First-principles data

compound & space group & system & theory & remark & volume [Å^3/atom] & measured \\
\hline
monoclinic TiSn2O6 & No. 5 & - & rigid-ion Morse (force field) & - & 12.6 & - \\
orthorhombic Zr2HfTiO8 & No. 71 & - & PET-MAD-S 1.6+D3(BJ) (machine-learned potential) & - & 12.1 & - \\
trigonal CrMoN2 & No. 164 & ε_biax = +2.4% in the (0001) plane & PET-OMat-S (machine-learned potential) & - & 9.5 & - \\
rhombohedral AuAgSn & No. 160 & - & DFT-r2SCAN & - & 20.7 & - \\
orthorhombic Ta2CSi & No. 59 & - & PET-MAD-S 1.6 (machine-learned potential) & - & 13.8 & - \\
Sn4GeSi3 & Pmm2 & +2.4% biaxial strain in the (010) plane & DFT-r2SCAN & - & 28.4 & - \\
orthorhombic Ta2O5 & No. 55 & ε_biax = +1.2% in the (010) plane & MACE-MPA-0 (machine-learned potential) & doubtful: it relaxed to a cell whose proportions differ from the given one's by over 8% & 17.7 & unstrained Ta2O5 (Pmmm): volume 12.73 Å³/atom (diffraction) \\
cubic perovskite LaAlO3 & - & - & DFT-PBEsol & - & 10.7 & volume 11.08 Å³/atom (diffraction) \\
hexagonal Zr6AlSiC4 & No. 187 & - & PET-OMat-S (machine-learned potential) & - & 15.6 & - \\
L12 AuAg3 & - & - & revPBE & - & 18.2 & - \\
Ti2AgIn & P4mm & +1% uniaxial strain along [100] & PET-OMat-S (machine-learned potential) & - & 18.5 & - \\
monoclinic Ta4WTiC6 & No. 12 & ε_biax = +2.4% in the (100) plane & vdW-DF-cx & - & 11.1 & - \\